First-principles data

According to HSE06 hybrid DFT, KBe2BO3F2 in R-3c, #167 has a computed band gap of 8.39 eV. In experiments on KBe2BO3F2 (R32), the optical gap is 9.7 eV (7 K, lowest).
At the a fit to the RPA's screening (on r2SCAN's bands) level, Sc2Cl3 in C2/m, #12 shows a screening wavenumber of 1.27 Å⁻¹.
At the r2SCAN meta-GGA level, OsMn3Zn2O8 in R-3m, #166 shows a formation enthalpy of -1.68 eV per atom.
At the r2SCAN meta-GGA level, AlGaMn4Mo2 in R-3m, #166 shows a density of 7.32 g/cm³, a cohesion energy of 3.93 eV per atom and a DOS at the Fermi level of 0.44 per eV per atom.
According to HSE06 hybrid DFT, AgP3H6 in I212121, #24 has a computed band gap of 2.69 eV.
According to r2SCAN meta-GGA, Ar4CsKTe in P-6m2, #187 has a density of 2.68 g/cm³, a decomposition energy (negative if stable) of 143 meV atom⁻¹ and a cohesion energy of 0.96 eV per atom.
At the r2SCAN+U level, RuCrSr2O6 in Pmma, #51 shows a magnetic moment per atom of 0.00 μ_B/atom.
According to DFT (PBE), W2Ho3B10 in C2/m, #12 has a formation enthalpy of -0.50 eV per atom.
At the r2SCAN meta-GGA level, Sc2Cr4Ge5 in Ibam shows a formation enthalpy of -0.36 eV per atom.
At the r2SCAN meta-GGA level, AcLiSi in P63/mmc, #194 shows a bulk modulus of 53 GPa.
According to r2SCAN meta-GGA, high-temperature V3O5 in C2/c, #15 has a largest atomic magnetic moment of 1.43 Bohr magnetons, a μ_0M of 0.72 T, an absolute spin polarisation at the Fermi level of 100 % and an energy of the lowest non-ferromagnetic order relative to the ferromagnetic state of 43 meV per magnetic atom. Measurements on V3O5 (P2/c) find an ordered moment of 1.28 μB (for V, 1.5 K, neutron powder diffraction).
According to r2SCAN+rVV10, PbFCl-type CaHCl in P4/nmm has a density of 2.59 g/cm³, a decomposition energy (negative if stable) of -42 meV atom⁻¹ and a cohesion energy of 3.76 eV per atom. Measurements on it find a density of 2.45 g/cm³ (PbClF type, 298 K).
At the r2SCAN+rVV10 level, ClO2F in P1, #1 shows a density of 2.23 g/cm³ and a cohesion energy of 2.27 eV per atom.
According to PBE0, InNaCs2F6 in Fm-3m, #225 has a computed band gap of 8.54 eV.
At the r2SCAN meta-GGA level, AuRbO3 in Pm-3m, #221 (spin-paired calculation) shows a computed band gap of 0.00 eV.
At the r2SCAN meta-GGA level, LuPdGa in P-62m shows an atomic volume of 18.6 Å³ per atom.